Calculated properties

Q: What does GGA-PBEsol give for trigonal Hg2Be2SeTe3 in P3m1?
A: The enthalpy of formation is -0.18 eV/atom.

Task: estimate the HSE result for trigonal ScAl6GaAs8 in P3m1.
Answer: enthalpy of formation -0.65 eV/atom

Task: estimate the rMS-RPBEl result for trigonal PdNi6In3Sn2 in P-3m1 (remark: doubtful: it includes the strain energy of another functional's geometry).
Answer: enthalpy of formation -0.13 eV/atom

Task: estimate the GGA-PBEsol result for tetragonal Ba2PVN4 in P4mm (remark: doubtful).
Answer: enthalpy of formation -0.79 eV/atom

Task: estimate the GGA-PBEsol result for RhCoZnAl in F-43m.
Answer: enthalpy of formation -0.52 eV/atom

Task: estimate the PET-MAD-S 1.6 (machine-learned potential) result for LaTlInYSe4 in P2/m.
Answer: enthalpy of formation -1.60 eV/atom

Task: estimate the MACE-MPA-0+D3(BJ) (machine-learned potential) result for tetragonal SrIn2O4 in I4/mmm.
Answer: enthalpy of formation -2.02 eV/atom

Task: estimate the r²SCAN result for tetragonal Ca2LuRuO6 in P4/mmm.
Answer: enthalpy of formation -2.45 eV/atom

Task: estimate the RPA@PBEsol result for Fe2NiPt in P4/mmm (remark: doubtful: it includes the strain energy of another functional's geometry).
Answer: enthalpy of formation -0.23 eV/atom

Task: estimate the PET-OMat-S (machine-learned potential) result for tetragonal AuSn2Bi in P4/mmm.
Answer: enthalpy of formation -0.03 eV/atom

Task: estimate the vdW-DF-cx result for triclinic C13H6Te12 in P-1 (remark: doubtful: it includes the strain energy of another functional's geometry).
Answer: enthalpy of formation 0.61 eV/atom

Q: What does OFR2 give for Fe5Pt4Ni in P4/mmm (remark: doubtful: it includes the strain energy of another functional's geometry)?
A: The enthalpy of formation is -0.17 eV/atom.

Task: estimate the OFR2 result for rhombohedral Ti2CoRuSi2 in R3m.
Answer: enthalpy of formation -0.37 eV/atom

Task: estimate the GGA-PBEsol result for cubic Mo3Pd in Pm-3n.
Answer: enthalpy of formation 0.06 eV/atom

Q: What does AM05 give for cubic Au2Pb in Fm-3m?
A: The enthalpy of formation is 0.26 eV/atom.
When Au2Pb (Fd-3m) is measured, the formation enthalpy is -9.3 kJ/mol (298 K, drop solution calorimetry in liquid lead).

Task: estimate the HSE result for RhIn3 in Cmcm (remark: doubtful: it includes the strain energy of another functional's geometry).
Answer: enthalpy of formation -0.42 eV/atom